Calculated properties

When MgO₂Zn (#8) (-1.6% biaxial strain in the (001) plane) is calculated with HSE06@PBE, the theoretical smallest direct gap is 3.670 eV. As measured, MgO2Zn (alloy, P63mc) has a band gap of 4.5 eV (film).
When AsISr₂ (#166) is calculated with DFT (PBEsol), the theoretical smallest direct gap is 1.472 eV.
When Sc₆SnTe₁₀ (#166) (+3% biaxial strain in the (0001) plane, other dimensions held) is calculated with rVV10, the theoretical smallest direct gap is 0.759 eV.
When CaSn2S3 (P-3m1) is calculated with hybrid DFT (HSE06), the theoretical smallest direct gap is 0.980 eV and the median energy of optical excitations is 4.013 eV.